IrCu [P-6m2]
functional: DFT-r2SCAN
bulk modulus: 258 GPa

LaYRu₄Si₄ (lanthanum yttrium ruthenium silicide) [#65]
functional: DFT-PBEsol
bulk modulus: 151 GPa

Cs₄ClF₃ [#221]
functional: DFT-PBEsol
bulk modulus: 20 GPa

In₂GaN₃ (indium gallium nitride) [#164]
functional: DFT-PBEsol
bulk modulus: 193 GPa

trigonal magnesium arsenide
functional: DFT (LDA)
bulk modulus: 59 GPa

AlSrSiH [#156], -0.75% equibiaxial strain in (0001)
functional: DFT-PBEsol
bulk modulus: 58 GPa

AuIn2 [Fm-3m]
functional: DFT-PBEsol
bulk modulus: 70 GPa

Cu (copper)
functional: DFT-PBEsol
bulk modulus: 165 GPa
observed: bulk modulus 135.3 GPa (single crystal, from literature single-crystal elastic constants)

CsNa₃I₄ (cesium sodium iodide) [#221]
functional: DFT (LDA)
bulk modulus: 17 GPa

zinc-blende boron phosphide, pressurized to 5 GPa
functional: PET-OMAD-S (machine-learned potential)
bulk modulus: 179 GPa
observed: BP (diamond-like, F-43m) at ambient pressure: bulk modulus 174 GPa

CsCl-type RuTi
functional: DFT-PBEsol
bulk modulus: 234 GPa

B1 barium sulfide
functional: DFT-PBEsol
bulk modulus: 47 GPa
observed: bulk modulus 55.6 GPa